crystal & space group & system & expt. & method & remark & result \\
\hline
trigonal Al₃AsSb₂ & P3m1, trigonal & under biaxial strain of -2.4% in the (0001) plane & - & MS0 & - & calculated bandgap energy 1.15 eV \\
rhombohedral Pb₂TeI₂ & R3̄m, rhombohedral & - & - & optB88-vdW & - & C13 12.84 GPa; C33 24.40 GPa; C44 9.99 GPa; ν (Hill average) 0.281 \\
monoclinic Al₂ZnMg₃Ba₄ & Cm, monoclinic & - & - & GGA-PBEsol & - & polycrystalline longitudinal sound velocity 3.192 km/s; transverse sound velocity vt of the polycrystalline aggregate 1.763 km/s; ΘD (elastic) 183.9 K \\
cubic InFe₂Ta & Fm3̄m, cubic & - & - & PBEsol+DMFT & - & highest long-lived on-site d-electron moment in the paramagnetic (PM) phase 0.207 μ_B; largest unscreened (instantaneous) d-shell local moment 1.726 μ_B; effective mass enhancement 1.596 \\
cubic FeSc₃O & Pm3̄m, cubic & under biaxial strain of -0.5% in the (111) plane & - & r2SCAN+rVV10 & - & magnetization M 0.23 μB/atom \\
tetragonal Ru₂ZrHfSb₂ & P4̄m2, tetragonal & - & - & r²SCAN & - & N(E) within ~0.4 eV of EF 1.028 states/eV per atom; max. Γ phonon freq. (computed cell) 202.8 1/cm; E_mix (ref. HfRuSb and ZrRuSb, both F4̄3m) -0.301 meV atom⁻¹ \\
triclinic AgYNa₂I₅Br & P1, triclinic & - & - & LDA & doubtful: it includes the strain energy of another functional's geometry & formation energy from the elements -1.42 eV/atom \\
orthorhombic HgMgS₂ & Pmn2₁, orthorhombic & keeping the MgHgSe₂ lattice & - & HISS & without LO-TO splitting & highest-frequency Γ mode without LO–TO splitting 342 1/cm \\
rhombohedral MoNbVP₃ & R3, rhombohedral & under biaxial strain of +0.8% in the (0001) plane & - & r²SCAN & without LO-TO splitting & highest-frequency Γ mode without LO–TO splitting 410 1/cm \\
monoclinic Ta₅Ti & C2/m, monoclinic & - & - & MACE-MPA-0 (machine-learned potential) & without LO-TO splitting & highest-frequency Γ mode without LO–TO splitting 171 1/cm \\
monoclinic SnAu₂S₃ & Cc, monoclinic & - & - & GGA-PBEsol & without LO-TO splitting & highest-frequency Γ mode without LO–TO splitting 369 1/cm \\
Sc2N & P63mc & +2.4% biaxial strain in the (11-20) plane & - & r2SCAN+D3(BJ)-ATM & - & volume per atom 16.5 Å³/atom \\
trigonal Sn₂VS₅Se & P3m1, trigonal & - & - & BEEF-vdW & doubtful: it relaxed to a cell whose proportions differ from the given one's by over 8% & formation energy from the elements -0.51 eV/atom \\
orthorhombic In₄P₃Sb & Amm2, orthorhombic & - & - & PET-MAD-S 1.6+D3(BJ) (machine-learned potential) & without LO-TO splitting & highest-frequency Γ mode without LO–TO splitting 313 1/cm \\
SnPbGe2 & P-4m2 & - & - & GGA-PBEsol & - & N(E) within ~0.2 eV of EF 0.114 states/eV per atom; GH 23.24 GPa; modulus of elasticity (Hill average) 59.74 GPa; C11 80.09 GPa; C12 23.60 GPa; C13 35.62 GPa \\
hexagonal Co₅Cu & P6̄2m, hexagonal & - & - & r2SCAN+SOC & - & N(E) within ~0.2 eV of EF 0.637 states/eV per atom; largest local magnetic moment (spin contribution) 1.813 μ_B; highest atom-resolved orbital moment mL in absolute value 0.078 μ_B \\
two-layer pseudowollastonite (CaSiO₃) & - & +2.4% [001] uniaxial strain, lateral dimensions fixed & unstrained CaSiO3 (α, pseudowollastonite, C2/c): refractive index 1.615 & r²SCAN & - & lowest ω_opt(Γ) (< 0 if imaginary) 71.73 1/cm; mean high-frequency relative permittivity 2.701; polarization-averaged long-wavelength refractive index 1.644 \\
monoclinic Sn₂Pb₂Se₂STe & Cm, monoclinic & under biaxial strain of +2% in the (001) plane & - & GGA-PBEsol & doubtful: differences from other cells or methods may come from unequal k-meshes, smearings or other settings; without LO-TO splitting & highest-frequency Γ mode without LO–TO splitting 166 1/cm \\
tetragonal B₂PAs & I4̄2d, tetragonal & under biaxial strain of -0.8% in the (100) plane & - & PBE0-1/3 & - & calculated bandgap energy 2.91 eV \\
triclinic Bi₂Cs₂O₅ & P1, triclinic & -2.25% [100] uniaxial strain, lateral dimensions fixed & - & r²SCAN & - & energy relative to the unstrained structure 3.658 meV atom⁻¹; longitudinal stress in uniaxial tension (+) or compression (−) -2.311 GPa \\
orthorhombic Ag₄Au₃ & Immm, orthorhombic & +3.6% [010] uniaxial strain, lateral dimensions fixed & - & SOGGA & - & N(E) within ~0.2 eV of EF 0.246 states/eV per atom; energy relative to the unstrained structure 10.96 meV atom⁻¹; longitudinal stress in uniaxial tension (+) or compression (−) 5.727 GPa \\
tetragonal V₃Se₂ & I4/mmm, tetragonal & - & - & r2SCAN+rVV10 & - & formation energy from the elements -0.62 eV/atom \\
ZrFe4Au & F-43m & -1.5% biaxial strain in the (001) plane & - & MACE-MPA-0 (machine-learned potential) & without LO-TO splitting & highest-frequency Γ mode without LO–TO splitting 228 1/cm \\
monoclinic SnSrSe₂ & Cm, monoclinic & - & - & LDA & - & direction-averaged hole mass mh (harmonic mean) 0.184 m₀ \\
monoclinic Pd₂TlRbCs₂S₄ & Cm, monoclinic & sheared by +1.12% between the [001] and [010] axes & - & PET-OMAD-S+D3(BJ) (machine-learned potential) & - & energy relative to the unstrained structure 0.364 meV atom⁻¹; shear stress 0.409 GPa \\
InAl3P2As2 & P-4m2 & - & - & r²SCAN & - & volume per atom 22.9 Å³/atom \\
trigonal Sn₂P₂Te₅ & P3̄m1, trigonal & keeping the Ge₂P₂Te₅ lattice & - & LDA & without LO-TO splitting & highest-frequency Γ mode without LO–TO splitting 271 1/cm \\
tetragonal Sn₂NiMn₅N₂ & I4/mmm, tetragonal & - & - & WC & - & magnetization M 1.48 μB/atom \\
cubic AlCoPtZr & F4̄3m, cubic & - & - & LDA & not the ground state & magnetization M 0.01 μB/atom \\
Mn3GaN & Pm-3m & - & volume 11.85 Å³/atom (diffraction) & MACE-MPA-0 (machine-learned potential) & - & volume per atom 11.0 Å³/atom \\
tetragonal Pd₂Nb & I4/mmm, tetragonal & - & - & WC & - & N(E) within ~0.2 eV of EF 0.726 states/eV per atom; average vF 3.201 10⁵ m/s \\
rhombohedral Ga₂In₃P₂Sb₃ & R3m, rhombohedral & - & - & r²SCAN & - & unit-cell parameter a 4.332 angstrom; cell length c 53.40 angstrom; mass density 5.231 g/cm3; mean nearest-neighbour (NN) spacing 2.613 angstrom; shortest Sb–neighbor distance in the first coordination shell 2.639 angstrom; longest Sb–neighbour distance in the first coordination sphere 2.821 angstrom \\